{"compound": "MnN", "space_group": "I4/mmm", "method": "r²SCAN", "density of states within about 0.4 eV of the Fermi level [states/eV per atom]": 0.301, "largest spin moment on one atom [μB]": 3.447, "orbital moment of the most magnetic element [μB]": -0.005, "measured": "MnN (theta-MnN, tetragonally distorted NaCl type, I4/mmm): ordered moment 3.3 μB (for Mn, 300 K, neutron powder diffraction)"}
{"compound": "Y2SeO6", "space_group": "I-42m", "system": "ε_biax = -1% in the (110) plane", "method": "DFT-LDA", "mean electron mass [electron masses]": 0.69}
{"compound": "KLuO2", "space_group": "P63/mmc", "system": "5 GPa", "method": "AM05", "volume [Å³ per atom]": 14.4}
{"compound": "thiourea (CH4N2S)", "space_group": "Pnma", "system": "-1.2% axial strain in the [001] direction", "method": "rVV10", "volume [Å³ per atom]": 10.5, "measured": "unstrained CH4N2S (Pnma): volume 11.27 Å³/atom (diffraction)"}
{"compound": "H8TiN2F6", "space_group": "P-3m1", "system": "at 3 GPa", "method": "PET-OMat-S+D3(BJ) (machine-learned potential)", "volume [Å³ per atom]": 7.8, "measured": "H8TiN2F6 (P-3m1) at ambient pressure: volume 8.39 Å³/atom (diffraction)"}
{"compound": "Ca6Zn2N", "space_group": "Fm-3m", "method": "PET-OMat-S (machine-learned potential)", "remark": "without LO-TO splitting", "top optical phonon [cm⁻¹]": 344}
{"compound": "Sn3GeSe4", "space_group": "R3m", "system": "-0.5% axial strain in the [0001] direction", "method": "r²SCAN", "lattice constant a [Å]": 8.421, "lattice constant c [Å]": 10.58, "density [g/cm³]": 5.711, "mean distance to the nearest neighbour [Å]": 2.735, "shortest distance from Ge to its first shell of neighbours [Å]": 2.613, "longest distance from Ge to its first shell of neighbours [Å]": 2.613}
{"compound": "Hg3Zn5S7Se", "space_group": "P3m1", "method": "Stillinger-Weber (force field)", "elastic constant C44 [GPa]": 23.54, "Poisson's ratio (Hill average)": 0.349, "longitudinal speed of sound in a polycrystal [km/s]": 4.574, "transverse speed of sound in a polycrystal [km/s]": 2.205, "elastic Debye temperature [K]": 263.1}
{"compound": "reidite (ZrSiO4)", "space_group": "I41/a", "method": "r²SCAN0", "theoretical smallest direct gap [eV]": 7.303}
{"compound": "Rb3MnCl5", "space_group": "I4/mcm", "method": "GGA-PBEsol", "remark": "without LO-TO splitting", "top optical phonon [cm⁻¹]": 315}
{"compound": "C32H34N2O2S2", "space_group": "P-1", "method": "r²SCAN+D3(BJ)", "lattice constant a [Å]": 5.022, "density [g/cm³]": 1.396, "mean distance to the nearest neighbour [Å]": 1.165, "measured": "a = 5.055, b = 8.317, c = 16.473 Å (single crystal, 173 K, single-crystal X-ray diffraction, on the paper's own axes)"}
{"compound": "Ta3Co3Cu4", "space_group": "P3m1", "method": "r²SCAN", "density of states within about 0.2 eV of the Fermi level [states/eV per atom]": 0.701, "spin polarisation near the Fermi level [%]": -26.16, "largest spin moment on one atom [μB]": 1.958}